compound; space group; case; functional; result; experiment
Al2SbBi; Pm; Pm order with 44% unlike pairs; PET-OMat-S (machine-learned potential); volume per atom 31.8 Å3/atom; -
NbMoS3Se; P3m1, No. 156; (10-10) biaxial strain, ε∥ = +2.4%, ε⊥ = 0; rev-vdW-DF2; "mean nearest-neighbor separation 2.467 Å; shortest Se–neighbor distance in the first coordination shell 2.543 Å; longest Se–neighbour distance in the first coordination sphere 2.560 Å"; -
ordered Sn0.25Si0.75; C2, No. 5; with the lattice vectors of GeSi3; r²SCAN; "mean nearest-neighbor separation 2.354 Å; avg. NN distance at the Sn site (4 neighbors) 2.570 Å"; -
MnFe2Ni2; I4mm, No. 107; [001] axis strained uniaxially by +2%; PBE; "mean density of states in a window of roughly ±0.2 eV centred on EF 1.302 states/eV per atom; spin polarization near the Fermi level 3.61 %; maximum spin magnetic moment on a single atom 2.323 μ_B; energy relative to the unstrained structure 2.530 meV per atom; σ_uniaxial (tensile > 0) 4.018 GPa"; -
Sr2HfRuO6; C2/m, No. 12; +1% equibiaxial strain in (001); PBE; "mean density of states in a window of roughly ±0.2 eV centred on EF 0.285 states/eV per atom; spin polarization near the Fermi level -98.99 %; maximum spin magnetic moment on a single atom 1.403 μ_B; energy relative to the unstrained structure 1.902 meV per atom; average in-plane stress (σxx + σyy)/2 (tensile > 0) 2.496 GPa"; -
Ba2ZrSnO6; P4/mmm, No. 123; +3.6% equibiaxial strain in (110); GW (G₀W₀@PBE); theoretical minimum direct band gap 4.709 eV; unstrained BaZr0.5Sn0.5O3 (alloy, Pm-3m): band gap = 4.2 eV (UV-vis diffuse reflectance at room temperature)
ordered Ga0.25Al0.75N; Pm, No. 6; -; PBE+D3(BJ); effective mass of electrons 0.27 mₑ; -
GaNbTe2; P-3m1; -; PET-OMAD-S (machine-learned potential); "Hill shear modulus 15.65 GPa; Young's modulus E in the Hill approximation 41.77 GPa; elastic stiffness c11 62.14 GPa; elastic stiffness c12 23.08 GPa; elastic stiffness c13 38.92 GPa; elastic stiffness c33 53.36 GPa"; -